Sn₂PtS₆ in C2/m, No. 12 | GW (G₀W₀@r2SCAN) | theoretical energy gap 2.4 eV
ZrNi2Sn in Fm-3m, (110) surface, 6.6 Å film | HSE06 | theoretical energy gap 0.0 eV [expt.: bulk ZrNi2Sn (Heusler, Fm-3m): band gap = 0 eV (a metal, no gap)]
BaCa₃Pd in I4mm, No. 107 | HSE06 | theoretical energy gap 0.0 eV
WMoSe₂Te₂ in C2/m, No. 12 | HSE06+D3 | theoretical energy gap 1.1 eV
BaSnF₆(0 0 1) surface in Fm3̄m, No. 225, 13.6 Å slab | PBEsol | theoretical energy gap 5.2 eV
SrMgGe in Pnma, (100) surface, 7.8 Å film | GW (G₀W₀@r2SCAN) | theoretical energy gap 0.3 eV
TaW₂Mo(1 1 0) surface in F4̄3m, No. 216, 11.2 Å slab | HSE06 | theoretical energy gap 0.0 eV
BiSb₃Te₆(0 1 0) surface in P2₁/m, No. 11, 4.3 Å slab | HSE06 | theoretical energy gap 1.5 eV [expt.: bulk BiSb3Te6 (alloy, R-3m): band gap = 0.17 eV (FTIR absorption edge)]
MoFe₄(1 1 0) surface in I4/m, No. 87, 4.5 Å slab | PBEsol | theoretical energy gap 0.0 eV
CuCdAlTe₃(0 1 0) surface in Cm, No. 8, 4.3 Å slab | HISS | theoretical energy gap 2.9 eV
CaMgGe in Pnma, No. 62 | optB86b-vdW | theoretical energy gap 0.0 eV
Y₄ScAg₅(1 1 0) surface in P4/mmm, No. 123, 9.9 Å slab | HSE06 | theoretical energy gap 0.0 eV
Hf₂NiP(0 1 0) surface in P2₁/m, No. 11, 7.1 Å slab | HSE06 | theoretical energy gap 0.0 eV
CsLiMgS2 in I-4m2 | HSEsol | theoretical energy gap 4.2 eV
BaSr₂RhO₅(1 0 0) surface in Immm, No. 71, 7.6 Å slab | HSEsol | theoretical energy gap 1.2 eV
NiV₂Se₄ in C2/m, No. 12 | HISS | theoretical energy gap 0.0 eV
Ti₂Al₅(1 0 0) surface in C2/m, No. 12, 5.7 Å slab | HSE06 | theoretical energy gap 0.0 eV
InGaO₃ II | HISS+SOC | theoretical energy gap 4.4 eV [expt.: InGaO3 (β-Ga2O3 type, C2/m): band gap = 3.3 eV (approximate)]
Cs2BaCdAs2 in P-4m2 | B3LYP | theoretical energy gap 1.0 eV
Zr₄CSb₂As(112̄0) surface in P3̄m1, No. 164, 9.0 Å slab | HSE12s | theoretical energy gap 0.0 eV
Ga₂NP in P1, No. 1 | evGW0@PBEsol | theoretical energy gap 1.2 eV
TiW₂(0 0 1) surface in I4/mmm, No. 139, 9.5 Å slab | HSE06 | theoretical energy gap 0.0 eV
Ta₂W₃ in Fmmm, No. 69 | PBEsol | theoretical energy gap 0.0 eV
Mg₃Y₃CuZn₂ in P6̄2m, No. 189 | r2SCAN | theoretical energy gap 0.0 eV
SrIrCoB₂(1 0 0) surface in I4̄m2, No. 119, 7.5 Å slab | HSE06 | theoretical energy gap 0.0 eV
PbSn5Te6 in C2/m, (010) surface, 6.7 Å film | HSE06 | theoretical energy gap 0.0 eV
LaNi₂SbN in Cmcm, No. 63 | HSE06 | theoretical energy gap 0.0 eV
MgRuGa(1 1 0) surface in I4mm, No. 107, 9.0 Å slab | HSEsol+SOC | theoretical energy gap 0.0 eV
Cs₂Sb(0 1 0) surface in Pnma, No. 62, 9.5 Å slab | HSE06 (remark: doubtful: the gap is so narrow that the bands may be crossed or inverted) | theoretical energy gap 0.1 eV
Ga3AlAs2Sb2 in Cm, (010) surface, 6.3 Å film | HSE06 | theoretical energy gap 0.7 eV
stishovite (SiO₂) | LDA+U | theoretical energy gap 5.7 eV [expt.: optical gap = 8.75 eV (single crystal, 290 K, optical absorption threshold)]
Mg₄Zr₃TiO₁₂ in P1̄, No. 2 | TPSSh | theoretical energy gap 3.9 eV